DFT results

formula, space group, system, functional, remark, result, expt.
L10 iron platinum, P4/mmm, pressurized to 10 GPa, PBE, -, density of states within about 0.2 eV of the Fermi energy 0.632 states/eV per atom; average Fermi velocity 5.233 10⁵ m/s; spin polarisation in the vicinity of the Fermi level -35.77 %; highest spin moment of any atom 2.867 μB; orientationally averaged unscreened plasma frequency 6.650 eV; intraband plasma frequency ωp (E ∥ ab) 6.902 eV, "FePt (P4/mmm): ordered moment = 2.8 μB (for Fe, by neutron diffraction, on a bulk sample)"
tetragonal ordered Hf0.75Zr0.25Se2, I-42m, -, PBE, -, me* 0.18 m₀, -
cubic MoPbO3, -, -, PBEsol, -, bulk elastic modulus 208 GPa, -
monoclinic scandium indium niobium oxide (ScInNb2O8), P2, -, PBEsol, -, min. Sc–1NN distance 2.059 Å; longest Sc–X distance (X = first-shell neighbor) 2.213 Å, -
rhombohedral Al2B3As5, R3m, -, PET-OMat-S (machine-learned potential), -, elastic stiffness coefficient c44 47.25 GPa; Poisson's ratio (Hill) 0.241; empirically predicted hardness HV 8.599 GPa; longitudinal wave speed cL in a polycrystal 6.195 km/s; polycrystalline shear wave velocity 3.619 km/s; ΘD (elastic) 459.3 K, -
monoclinic Ti-Ta-Ru compound TiTa5Ru6, P2/m, -, r2SCAN, -, density of states within about 0.4 eV of the Fermi energy 0.562 states/eV per atom, -
rhombohedral AlGaInScO6, R3, "biaxial ε∥ = +1.5%, (0001) plane", PBEsol, -, calculated band gap Eg 2.9 eV, -
tetragonal yttrium scandium gallium nitride (YSc2GaN4), I-4m2, -, PET-OMat-S (machine-learned potential), -, frequency of the lowest Γ-point optical mode (negative values denote imaginary frequencies) -154.8 cm^-1, -
orthorhombic NiPtGeSi, Pmn21, "uniaxial [010] strain of +3%, laterally clamped", LDA, doubtful, E(ε) − E(0) 9.634 meV/atom, -
cubic ordered Ba0.5Sr0.5Hf0.5Zr0.5O3, F-43m, "biaxial ε∥ = -1%, (001) plane", r2SCAN, -, calculated smallest direct gap 3.984 eV, -
rhombohedral bismuth aluminum selenide (BiAlSe3), R3c, -, PBE, -, heat of formation -0.5 eV atom⁻¹, -
tetragonal barium lead tin oxide (BaPb2Sn3O9), P4/mmm, "biaxial ε∥ = +2%, (001) plane", PBEsol, doubtful: the gap is so narrow that the bands may be inverted, mh* (harmonic average over directions) 1.275 m₀, -